PBEsol+U gives GdGaO3 (gadolinium gallium oxide) (R3c, #161) a largest atomic spin magnetic moment of 6.854 μB.
PBEsol+U+SOC gives GdRbS2 (gadolinium rubidium sulfide) (R-3m, #166) a largest atomic spin magnetic moment of 6.828 μB and a maximum absolute m_orb over all atomic sites of 0.007 μB.
DFT-PBEsol gives LuOsH6 (R-3m) (remark: doubtful: the result may have an error that comes from the set-up or the analysis) a largest atomic spin magnetic moment of 0.215 μB.
rSCAN predicts that Cr2Se3 (chromium selenide) (R-3c, #167) has a largest atomic spin magnetic moment of 3.176 μB. In experiments on Cr2Se3 (R-3), the ordered moment is 2.6 μB (for Cr, 6.5 K, quoted from the magnetic structure study of Adachi et al.).